PtCu2Al3 in P-3m1 / PBEsol / ΔHf -0.5 eV per atom
CsMg3ZnPAs2 in Pmm2 / r²SCAN / electron band mass 0.29 m_e
AgInS2 in R-3m / r²SCAN / unit-cell parameter a 3.787 Å / c 19.27 Å / ρ 5.968 g/cm3 / mean nearest-neighbour distance 2.682 Å; vs experimental value: a = 3.772, c = 19.349 Å (293 K, synchrotron powder X-ray diffraction); AgInS2 (chalcopyrite, I-42d): density = 4.97 g/cm³
CdPbPSb in I212121 / PBEsol / average DOS within approximately ±0.2 eV of the Fermi level 0.114 states/eV per atom
NiPtAu2Ag4 in Pm, +3% equibiaxial strain in (001), other strain components zero / r²SCAN / mean nearest-neighbour distance 2.809 Å / min. Au–1NN distance 2.741 Å / longest Au–neighbour distance in the first coordination sphere 2.989 Å
TiMoTaC3 in C2/c / PBEsol / ΔHf -0.6 eV per atom
IrPtCu2Al2 in Fmm2 / rSCAN / calculated bandgap 0.0 eV
La5Ag4Si in P4/mmm / AM05 / average DOS within approximately ±0.2 eV of the Fermi level 1.052 states/eV per atom
D0c Pt3Al / RPA@PBEsol (remark: doubtful: it includes the strain energy of another functional's geometry) / ΔHf -0.7 eV per atom; vs experimental value: Pt3Al (P4/mbm): formation enthalpy = -280 kJ/mol (quoted from the de Boer 1988 and Pretorius 1991 compilations)
TaCoNiAl in F-43m / HSE06 / calculated bandgap 0.0 eV
Mg4Rh2PtAu in R-3m / PET-OMAD-S (machine-learned potential) / bulk modulus 118 GPa
In3Ga2BSb6 in P3m1, -2% equibiaxial strain in (11-20) / r²SCAN / energy difference ΔE with respect to the unstrained lattice 7.749 meV/atom / mean biaxial stress (tension positive) -2.114 GPa
V3C in Cmcm / BLYP / average DOS within approximately ±0.2 eV of the Fermi level 0.541 states/eV per atom
WMoRuCo5 in C2 / HSE06 / average DOS within approximately ±0.4 eV of the Fermi level 0.460 states/eV per atom
MoSi2C3 in Cmc21 / r²SCAN / average DOS within approximately ±0.4 eV of the Fermi level 0.388 states/eV per atom
Sr2PtZn in R3m / HSE06 (remark: doubtful) / average band velocity magnitude at EF 5.543 10⁵ m/s
Lu6TeO12 in R-3 / optB86b-vdW (remark: doubtful: it includes the strain energy of another functional's geometry) / ΔHf -3.3 eV per atom
YZrTiNi9 in R3m, -2% equibiaxial strain in (0001) / vdW-DF2 / average DOS within approximately ±0.4 eV of the Fermi level 1.055 states/eV per atom
NO2 in P-1, at 4.5 GPa / LDA (remark: doubtful) / mh* (harmonic average over directions) 1.124 m_e
FeCuSn in Cmcm / r²SCAN / ΔHf 0.2 eV per atom
Cu2MgGeSe4 in I-4 / PET-OMAD-S (machine-learned potential) / lowest optical-branch frequency at the BZ center (negative for an imaginary mode) 59.60 cm^-1
InB7P6As2 in P3m1, +1.6% equibiaxial strain in (0001) / rev-vdW-DF2 / average DOS within approximately ±0.4 eV of the Fermi level 0.126 states/eV per atom / energy difference ΔE with respect to the unstrained lattice 7.204 meV/atom / mean biaxial stress (tension positive) 5.232 GPa
V2CoNiSi2 in P-4m2 / MACE-MPA-0 (machine-learned potential) / volume per atom 14 Å3/atom
xenon in P63/mmc, P = 4.5 GPa / HSE06+D3 / unit-cell parameter a 3.900 Å / c 6.371 Å / ρ 5.196 g/cm3 / mean nearest-neighbour distance 3.900 Å / min. Xe–1NN distance 3.900 Å / longest Xe–neighbour distance in the first coordination sphere 3.901 Å; vs experimental value: Xe (P63/mmc): a = 4.34 Å (film, 26 K); Xe (solid, Fm-3m) at ambient pressure: density = 3.78 g/cm³ (solid, cryogenic)
Ir8Pt in I4/mmm / GFN1-xTB (tight binding) / bulk modulus 192 GPa
NbW3S4Se4 in P-6m2 / v2-sregTM / average DOS within approximately ±0.4 eV of the Fermi level 0.220 states/eV per atom
CH3N3O2S in P-1, at 0.5 GPa / rVV10 (remark: without LO-TO splitting) / highest phonon wavenumber at q = 0 (without LO–TO splitting) 3096 cm^-1
Fe3Co5 in Pmmm / r²SCAN / average DOS within approximately ±0.2 eV of the Fermi level 0.650 states/eV per atom / spin polarization near EF -60.45 % / largest local magnetic moment (spin contribution) 2.929 μ_B
C10H5ClF2P2OS in P-1 / HSE06+D3(BJ) / calculated bandgap 2.9 eV
hexagonal delafossite ScCuO2 / HSE06+BSE / n(589 nm) with excitonic effects 2.509
AuCu5Sn2 in Pmm2 / mBEEF / average DOS within approximately ±0.2 eV of the Fermi level 0.255 states/eV per atom
Hf2SnSSe5 in P3m1, -2% equibiaxial strain in (0001) / r²SCAN+rVV10 / electron band mass 0.40 m_e